DFT results

We ran r2SCAN meta-GGA on Cu₂Al₂SeS₃ (space group C2) and found that its calculated energy band gap is 2.02 eV.
When Ba₄AsSe₂Br (space group P2/m) is calculated with DSH, the calculated energy band gap is 1.57 eV.
When Cd3ZnTe4 (space group P3m1) is calculated with PET-OMat-S (machine-learned potential), the Hill-averaged shear modulus GH is 14.48 GPa, the Hill Young's modulus EH is 38.27 GPa, the elastic tensor component C11 is 55.26 GPa, the elastic tensor component C12 is 28.64 GPa, the elastic tensor component C13 is 21.61 GPa and the elastic tensor component C33 is 67.62 GPa.
We ran GGA-PBEsol on LiBeBi (space group P6₃mc) and found that its E_f is -0.09 eV per atom.
We ran PBEsol+DMFT on NbRu3Si2 (space group P4/mmm) and found that its largest screened d-shell local moment in the paramagnetic phase is 0.119 μB, its highest instantaneous on-site magnetic moment of the d electrons is 1.712 μB and its mass enhancement m*/m is 1.115.
We ran GGA-PBEsol on HfNb₂N (space group P4/nmm) (biaxial ε∥ = +2%, (001) plane) and found that its lowest optical-branch frequency at the BZ center (negative for an imaginary mode) is 74.79 cm⁻¹.
When Mg₄CdTe₅ (space group I4̄m2) is calculated with GGA-PBEsol, the electron effective mass m* is 0.15 m₀.
When Mg₂Zr₂Zn (space group I4/mmm) is calculated with WC (remark: without LO-TO splitting), the highest optical phonon frequency at Γ is 269 cm⁻¹.
We ran r2SCAN meta-GGA on InSnSb (space group F-43m) (on the lattice of InSnBi) and found that its electronic density of states near the Fermi level (within about 0.2 eV) is 0.403 states/eV per atom and its ⟨vF⟩ is 6.241 10⁵ m/s.
When Ba2FeTaO6 (space group Fm-3m) is calculated with HISS (remark: not the ground state), the mean atomic volume is 13.1 A^3/atom.
When Ag₂ZnIn (space group R3m) is calculated with GGA-PBEsol, the θD from elastic constants is 157.1 K.
We ran PET-OMat-S (machine-learned potential) on RhNiZn₂ (space group P4/mmm) and found that its elastic tensor component C44 is 105.5 GPa, its isotropic Poisson ratio (VRH) is 0.316, its polycrystalline P-wave velocity is 5.160 km s⁻¹, its polycrystalline transverse sound velocity is 2.676 km s⁻¹ and its θD from elastic constants is 379.1 K.
When MoNi₅ (space group P6̄2m) is calculated with HSE06 hybrid DFT (remark: without LO-TO splitting), the highest optical phonon frequency at Γ is 292 cm⁻¹.
When W₇Ir (space group C2/m) is calculated with SCAN+rVV10, the electronic density of states near the Fermi level (within about 0.2 eV) is 0.672 states/eV per atom.
We ran r2SCAN meta-GGA on HgSiF6 (space group R-3) and found that its calculated direct gap Eg,dir is 4.024 eV.
When half-Heusler TiPtGe (space group F-43m) (+2% uniaxial strain along [111], other dimensions held) is calculated with PET-MAD-S 1.6+D3(BJ) (machine-learned potential), the E_strained − E_unstrained is 5.627 meV atom⁻¹ and the axial stress under uniaxial loading (tensile positive) is 5.159 GPa.
When Sr₂Ga₂Al₂Te₅S₃ (space group P1) is calculated with HSE06 hybrid DFT (remark: doubtful: it includes the strain energy of another functional's geometry), the mixing enthalpy with respect to P4/nbm SrGaAlTe₄ and P4/nbm SrGaAlS₄ is 37.80 meV atom⁻¹.
We ran HSE06 hybrid DFT on SrNiMn₂ (space group R3m) (remark: not the ground state) and found that its mean atomic volume is 24.1 A^3/atom.
We ran r2SCAN meta-GGA on Zn₂AlBiO₆ (space group R3) (biaxial ε∥ = -1%, (112̄0) plane) and found that its lowest optical-branch frequency at the BZ center (negative for an imaginary mode) is 128.4 cm⁻¹, its average high-frequency dielectric constant is 4.904 and its directionally averaged long-wavelength refractive index is 2.215.
As measured, Ti2O3 (R-3c) has a volume of 10.44 Å³/atom (diffraction). When tistarite (Ti₂O₃) is calculated with DFT-LDA, the mean atomic volume is 10.0 A^3/atom.
When Ta3S (space group Pm-3n) is calculated with r2SCAN meta-GGA, the electronic density of states near the Fermi level (within about 0.4 eV) is 0.446 states/eV per atom and the maximum phonon frequency at Γ (simulation cell) is 262.6 cm⁻¹.
Experiment gives TmBi2O4Br (P4/mmm) a volume of 16.95 Å³/atom (diffraction). We ran PBEsol+U on TmBi₂O₄Br (space group P4/mmm) and found that its mean atomic volume is 16.8 A^3/atom.
When AuCu₅ (space group P6̄2m) is calculated with HISS+SOC, the calculated energy band gap is 0.00 eV.
We ran GGA-PBEsol on Cs2InAs (space group Amm2) and found that its bulk modulus B is 14 GPa.
When Si₃Ge₅ (space group Pmm2) is calculated with r2SCAN meta-GGA, the lowest optical-branch frequency at the BZ center (negative for an imaginary mode) is 83.01 cm⁻¹.
We ran HSE06 hybrid DFT on RbCdYF₆ (space group P312) and found that its E_f is -3.32 eV per atom.
When OsGaCl6 (space group R-3m) is calculated with PET-OMat-S (machine-learned potential) (remark: not the ground state), the Hill-averaged shear modulus GH is 3.27 GPa, the Hill Young's modulus EH is 8.14 GPa, the elastic tensor component C11 is 7.08 GPa, the elastic tensor component C12 is 1.21 GPa, the elastic tensor component C13 is 0.07 GPa and the elastic tensor component C33 is 44.97 GPa.
When InSn₃ (space group I4/mmm) is calculated with GGA-PBEsol, the ⟨vF⟩ is 12.28 10⁵ m/s, the direction-averaged ωp is 9.736 eV, the bare in-plane plasma frequency ωp,ab is 9.424 eV, the free-carrier plasma energy in the c direction is 10.33 eV, the orientationally averaged ρλ figure of merit is 7.354 10⁻¹⁶ Ω m² and the basal-plane ρλ is 7.849 10⁻¹⁶ Ω m².
When PdInSn (space group P6₃mc) is calculated with HSE06 hybrid DFT, the calculated energy band gap is 0.00 eV.
When Sr₂Ag₂AsPO₈ (space group Amm2) (+1% [010] uniaxial strain) is calculated with GGA-PBEsol (remark: without LO-TO splitting), the highest optical phonon frequency at Γ is 981 cm⁻¹.
We ran r2SCAN meta-GGA on Ni3Ga2In (space group P4/mmm) and found that its mean atomic volume is 13.0 A^3/atom.
When SrLa₂TiO₆ (space group R3̄) is calculated with SevenNet-l3i5 (machine-learned potential), the lowest optical-branch frequency at the BZ center (negative for an imaginary mode) is 85.93 cm⁻¹.